[rVV10] SnSr2S3F2 (Pnma): lattice parameter a = 5.988 angstrom, b-axis lattice constant = 19.073 angstrom, unit-cell parameter c = 5.966 angstrom [expt.: a = 5.936, b = 18.842, c = 5.949 Å (diffraction, on the paper's own axes)]
[revPBE+D3] rubidium metaborate (R-3c): lattice parameter a = 13.354 angstrom, unit-cell parameter c = 7.763 angstrom [expt.: a = 13.21, c = 7.78 Å]
[MS2] dithallium sulfide (R3): lattice parameter a = 12.220 angstrom, unit-cell parameter c = 18.012 angstrom [expt.: a = 12.2, c = 18.17 Å (distorted anti-CdI2 type, synthetic)]
[r2SCAN+D3] alpha-aluminum(III) oxide: lattice parameter a = 4.746 angstrom, unit-cell parameter c = 12.957 angstrom [expt.: a = 4.758 Å (sapphire)]
[PBE+D3] B2 PtSc (Pm-3m): lattice parameter a = 3.260 angstrom [expt.: a = 3.27 Å (CsCl type)]
[DFT-PBE] pyrite-type rhodium diselenide: lattice parameter a = 6.082 angstrom [expt.: a = 5.982 Å (diffraction)]
[HSEsol] Ca10Ge16B6O51 (Pba2): lattice parameter a = 14.997 angstrom, b-axis lattice constant = 26.173 angstrom, unit-cell parameter c = 4.691 angstrom
[revPBE] Ti2CS (P63/mmc): lattice parameter a = 3.220 angstrom, unit-cell parameter c = 11.317 angstrom [expt.: a = 3.21, c = 11.22 Å (MAX phase)]
[revPBE] BaNd2ZnO5 (I4/mcm): lattice parameter a = 6.868 angstrom, unit-cell parameter c = 11.762 angstrom [expt.: a = 6.76, c = 11.546 Å (tetragonal, x-ray powder Rietveld refinement)]
[rVV10] KDP-type monoammonium arsenate: lattice parameter a = 7.653 angstrom, unit-cell parameter c = 7.723 angstrom [expt.: a = 7.679, c = 7.715 Å (tetragonal, paraelectric, 216 K)]
[HSE06+D3] Cs2Ba3(P2O7)2 (P212121): lattice parameter a = 8.935 angstrom, b-axis lattice constant = 9.522 angstrom, unit-cell parameter c = 18.606 angstrom [expt.: a = 9.017, b = 9.606, c = 18.689 Å (296 K, diffraction, on the paper's own axes)]
[DFT-PBEsol] cubic zinc monosulfide: lattice parameter a = 5.356 angstrom [expt.: a = 5.41 Å (quoted from Landolt-Börnstein)]
[optB86b-vdW] half-Heusler CoHfSb: lattice parameter a = 6.025 angstrom [expt.: a = 6.04 Å]
[vdW-DF-cx] HgBaS2 (Pmc21): lattice parameter a = 4.198 angstrom, b-axis lattice constant = 14.271 angstrom, unit-cell parameter c = 7.284 angstrom [expt.: a = 4.217, b = 14.409, c = 7.335 Å (296 K, diffraction, on the paper's own axes)]
[DFT-r2SCAN] zinc-blende beryllium telluride: lattice parameter a = 5.658 angstrom [expt.: a = 5.626 Å (sphalerite, 298 K)]
[LAK] tin niobate (C2/c): lattice parameter a = 17.276 angstrom, b-axis lattice constant = 4.934 angstrom, unit-cell parameter c = 5.683 angstrom, interaxial angle β = 91.63 degrees [expt.: SnNb2O6 (C2/c): a = 17.12 Å (film, 20 nm, X-ray diffraction, on the paper's own axes)]
[r2SCAN-L] L12 Rh3Ta: lattice parameter a = 3.889 angstrom [expt.: a = 3.86 Å (L1_2)]
[r2SCAN+D3] B20 chromium monosilicide: lattice parameter a = 4.592 angstrom [expt.: a = 4.607 Å (cubic T^4_1, powder, XRD)]
[DFT-HSE06] ZnCs2Ge3Te8 (P212121): lattice parameter a = 8.268 angstrom, b-axis lattice constant = 14.097 angstrom, unit-cell parameter c = 18.997 angstrom [expt.: a = 8.134, b = 13.114, c = 18.826 Å (293 K, diffraction, on the paper's own axes)]
[rev-vdW-DF2] monoclinic WO2 (P21/c): lattice parameter a = 5.586 angstrom, b-axis lattice constant = 4.924 angstrom, unit-cell parameter c = 5.683 angstrom, interaxial angle β = 120.63 degrees [expt.: a = 5.575, b = 4.9, c = 5.663 Å (polycrystal, powder X-ray diffraction, on the paper's own axes)]
[RPBE] cadmium metasilicate (P21/c): lattice parameter a = 7.122 angstrom, b-axis lattice constant = 7.464 angstrom, unit-cell parameter c = 15.643 angstrom, interaxial angle β = 95.44 degrees [expt.: a = 6.946, b = 7.256, c = 15.07 Å (on the paper's own axes)]
[RPBE] Ba4Ge3S9Cl2 (P63): lattice parameter a = 10.233 angstrom, unit-cell parameter c = 12.464 angstrom [expt.: a = 9.82, c = 12.054 Å (hexagonal)]
[HSEsol] Cs3Sb2I9 (P-3m1): lattice parameter a = 8.386 angstrom, unit-cell parameter c = 10.321 angstrom [expt.: a = 8.42, c = 10.386 Å]
[rev-vdW-DF2] wurtzite aluminium nitride (P63mc): lattice parameter a = 3.121 angstrom, unit-cell parameter c = 5.006 angstrom [expt.: a = 3.11, c = 4.982 Å (fully relaxed)]
[r2SCAN+rVV10] CZGeSe (I-4): lattice parameter a = 5.573 angstrom, unit-cell parameter c = 11.058 angstrom [expt.: a = 5.607, c = 11.04 Å (powder XRD)]
[r2SCAN+D4] tetradymite-type Sb2Te2Se (R-3m): lattice parameter a = 4.202 angstrom, unit-cell parameter c = 30.705 angstrom [expt.: a = 4.178, c = 29.896 Å (rhombohedral tetradymite, 300 K, hexagonal setting, powder XRD)]
[r2SCANh] SmNaP2S6 (P21/c): lattice parameter a = 11.717 angstrom, b-axis lattice constant = 7.349 angstrom, unit-cell parameter c = 11.117 angstrom, interaxial angle β = 111.63 degrees
[AM05] bertrandite Be4Si2O9H2: lattice parameter a = 8.760 angstrom, b-axis lattice constant = 15.338 angstrom, unit-cell parameter c = 4.592 angstrom [expt.: a = 8.713, b = 15.268, c = 4.568 Å (diffraction, on the paper's own axes)]
[OFR2] orthorhombic molybdenum hemicarbide: lattice parameter a = 4.712 angstrom, b-axis lattice constant = 6.039 angstrom, unit-cell parameter c = 5.199 angstrom [expt.: a = 4.733, b = 6.029, c = 5.205 Å (orthorhombic beta phase, 300 K, Pbcn setting, powder XRD, on the paper's own axes)]
[BLYP] B2 CoHf: lattice parameter a = 3.202 angstrom [expt.: a = 3.165 Å (primitive cubic, powder, mechanically alloyed)]
[LAK] half-Heusler titanium cobalt antimonide: lattice parameter a = 5.933 angstrom [expt.: a = 5.872 Å (MgAgAs type (half-Heusler))]
[HSEsol] weissbergite (thallium antimony disulfide): lattice parameter a = 6.131 angstrom, b-axis lattice constant = 6.329 angstrom, unit-cell parameter c = 11.668 angstrom, unit-cell parameter α = 101.75 degrees, interaxial angle β = 97.33 degrees, γ = 104.59 degrees [expt.: a = 6.123, b = 6.293, c = 11.838 Å (on the paper's own axes)]